When a neutral vacant Si site (site 3 of 3) in a sheet of SiAs (As-rich limit, 36-atom supercell) is calculated with WC (remark: doubtful: it includes the strain energy of another functional's geometry), the formation energy is 1.92 eV.
When the (10-10) surface of HfMn2 (P63/mmc) (4.2 Å film) is calculated with DFT-r2SCAN (remark: doubtful: the cell isn't fully relaxed), the calculated Eg is 0.00 eV.
We ran DFT-PBEsol on Ga replacing Al in Ti₈Al₂CN₅ (No. 164) (16.7% Ga doping) and found that its DOS within ~0.4 eV of EF is 0.342 states/eV per atom.
We ran TM on a neutral B interstitial in RuRh₂Al₃ (No. 123) (24 atoms/cell) and found that its DOS within ~0.4 eV of EF is 0.248 states/eV per atom.
We ran DFT-PBEsol on a neutral Co-on-Rh antisite defect (next to 2 Co and 10 Rh) in Rh₇Co (No. 225) (32 atoms/cell) (remark: not the ground state) and found that its DOS within ~0.4 eV of EF is 1.383 states/eV per atom, its spin polarization near the Fermi level is -0.87 % and its largest atomic spin magnetic moment is 1.884 μ_B.
When ZrAg₂In(110) (No. 225) (7.1 Å thick film) is calculated with DFT-PBEsol, the calculated Eg is 0.00 eV.
Experimentally, TiNiSb (F-43m) has a = 5.878 Å (diffraction). When TiNiSb (No. 216) is calculated with DFT-r2SCAN, the lattice parameter along the a axis is 5.911 Å.
We ran DFT-HSE06 on IrNiGe₂ (No. 26) (remark: doubtful: it includes the strain energy of another functional's geometry) and found that its formation energy is -0.41 eV atom⁻¹.